| Compound | Space group | System | Method | Remark | Result | lab value |
|---|---|---|---|---|---|---|
| BaAl2 | Fd-3m | - | r2SCAN meta-GGA | - | lattice constant a 8.509 Å | a = 8.702 Å |
| gas-phase ion-pair dissociation e⁻ + BFCl → BCl⁺ + F⁻ + e⁻ | - | - | PBE0-D3(BJ)//ωB97X-D3(BJ) | not checked against measurements | thermochemical threshold energy at 0 K 12.07 eV | - |
| metallic rhodium (Rh) | Fm3̄m | under [210] uniaxial tensile stress | r2SCAN meta-GGA | - | strain energy (at 1% tensile strain) 1.6 meV/atom; strain energy (at 2.5% tensile strain) 9.7 meV/atom; strain energy (at 5% tensile strain) 35.9 meV/atom; strain energy (at 7.5% tensile strain) 73.7 meV/atom; strain energy (at 8.8% tensile strain) 95.2 meV/atom; strain energy (at 10% tensile strain) 117.1 meV/atom | - |
| amorphous mixed oxide of indium, gallium and zinc in the atomic proportions 3:1:2 | - | Zn atom (bonded to 4 O; 2.97 Å from the defect) at interstitial H (charge +1; as a hydroxyl; nearest metals Zn at 2.2 Å, Ga at 2.5 Å, In at 2.6 Å, In at 2.9 Å and In at 2.9 Å) | HSE06 on r2SCAN geometries | such values missed their lab check; a learned potential made the glass | quadrupole coupling C_Q of ⁶⁷Zn 10.5 MHz | - |
| pentamolybdenum trisilicide (Mo₅Si₃) | I4/mcm | vacancy on the Si sublattice, the 8h Si site | r2SCAN + dilute-defect thermodynamics | not checked against measurements | effective formation energy at low temperature (stoichiometric crystal) 2.15 eV | - |
| NH₃_ads on iridium (211) | - | - | optB88-vdW//rev-vdW-DF2 | the same calculation in rev-vdW-DF2 missed its lab check on binding energies | harmonic free energy of adsorption at 10 Pa (200 °C) -0.28 eV; harmonic free energy of adsorption at 10 Pa (300 °C) -0.06 eV; harmonic free energy of adsorption at 10 Pa (400 °C) 0.15 eV | - |
| HF₂⁻ attack in water that opens the SiF₂O(SiH₂O) ring (a cluster mimicking strained SiO₂) at the Si–O bond of SiF₂-O | - | explicit solvation by 3 further H2O, 1 mol dm⁻³ etchant, by an associative mechanism | r2SCAN-D4/SMD//B3LYP-D4 | this method missed its lab check | Gibbs energy barrier at 25 °C (largest rise from the reactants or any minimum reached first) 36.3 kJ/mol; log10 of the Eyring rate per bond in s⁻¹ (25 °C, 1 mol/L of etchant) 6.4 | - |
| bare W(110) surface | - | bis(cyclopentadienyl)dimethylhafnium adsorbed on a full inhibitor layer of acetic acid (bound by AcOH → C2H3O2* + ½ H2; 7.4 per nm²), surface cell area 1.48 nm² | transition-state theory on optB88-vdW//r2SCAN+rVV10 | not checked against measurements; with estimated vibrations | log10 of the rate constant of molecular desorption in s⁻¹ (150 °C) 11.6; log10 of the rate constant of molecular desorption in s⁻¹ (250 °C) 12.8 | - |
| the reaction MoO2Br2* → MoO2Br* + Br* on Mo(110) | - | - | rev-vdW-DF2 | this method puts whole depositions too far uphill | reaction energy (each species adsorbed separately) -0.20 eV | - |
| copper (Cu) | Fm3̄m | cleavage fracture on a (111) plane decorated with Ag_Cu substitutional defects, 1 Ag per 4 primitive in-plane unit cells (planar density 4.52 × 10¹⁴ cm⁻²), electrically neutral cell, fracture plane between layers initially 2.06 Å apart | r2SCAN+rVV10 on r2SCAN geometries | not checked against measurements | change in the rigid work of separation per Ag atom (from the pure crystal's) -0.42 eV; peak traction (in rigid separation, estimated at r2SCAN's peak opening) 21.6 GPa; relative change in the peak traction (from the pure crystal's, estimated at r2SCAN's peak opening) -10.0 % | - |
| Si(100)-(2×1), with one F on each dimer atom | - | N atom (bonded to H and 2 C, and to Si of the surface) of intact adsorbed HNMe2, coverage 0.85 per nm² | r2SCAN+rVV10 | - | bond length N-H 1.02 Å; bond length N-C 1.49 Å; bond length N-Si (to the surface) 2.06 Å; height above the adsorbate-free surface's top heavy atom -0.4 Å | - |
| amorphous-phase InGaZnO₄ | - | O atom (bonded to 3 In and 1 Zn; 2.54 Å from the defect) at an O vacancy holding two H (charge 0; as one H on metal and a hydroxyl; the missing O was bonded to 3 In; nearest metals In at 2.0 Å, In at 2.1 Å, In at 2.3 Å, Zn at 3.0 Å and Zn at 3.2 Å) | r2SCAN meta-GGA | not checked against measurements; a learned potential made the glass; it may ionize in a larger cell; includes a lasting rearrangement of the glass; with the core hole its sign may differ | initial-state O 1s binding-energy shift (relative to its element's mean in the defect-free film) 0.13 eV; initial-state O 1s binding-energy shift (relative to the same atom without the defect) 0.02 eV | - |
| Ti(N(CH3)2)2Cp adsorbed on Si-terminated TiSi(210) (axes b < c < a) | - | - | r2SCAN+rVV10//rev-vdW-DF2 | the same calculation in rev-vdW-DF2 missed its lab check | formation energy (against Ti(s), CH4(g), NH3(g) and H2(g)) 6.64 eV | - |
| (2×2)-O_hcp/Ru(0001) at θ_O = 0.25 | - | Cl atom (bonded to Ti) of intact adsorbed TiCl4, adsorbate coverage of 0.99 per nm² | r2SCAN on r2SCAN+rVV10 geometries | partly dissociated, with a bond stretched by over 18%; at best metastable, as a reacted form is lower; a bond of the surface opens | Bader charge of Cl (ground state) -0.54 e; Bader charge of Cl (with the core hole, counting its charge) 0.04 e; adsorbate's gain of Bader electrons with the core hole (which overstates the charge transfer) 0.73 | - |
| aq. reaction forming Si(OH)₄ plus Ge(OH)₄ from H₂O plus Si(OH)₃(OGe(OH)₃) | - | undissociated solutes at 1 mol L⁻¹ in pure water, no explicit solvent molecules | ωB97M-V/C-PCM//B3LYP-D4 | checked against only a few measurements | Gibbs energy of reaction at 25 °C 0.0 kJ/mol | - |
| free-standing (010) slab of nonpolar orthorhombic (Pbcn) Hf₀.₅Zr₀.₅O₂ with 2 cation layers | - | clean slab, Hf and Zr on alternating planes, indexed to a 4.9 × 5.7 × 5.2 Å bulk cell | r2SCAN+rVV10 | the same calculation in HSE06 missed its lab check; it may have no barrier to the lower form; only metastable; the k-mesh can miss a band edge | ionisation energy (from the bulk band edge, face with the higher vacuum level) 5.72 eV; ionisation energy (from the bulk band edge, face with the lower vacuum level) 5.44 eV | - |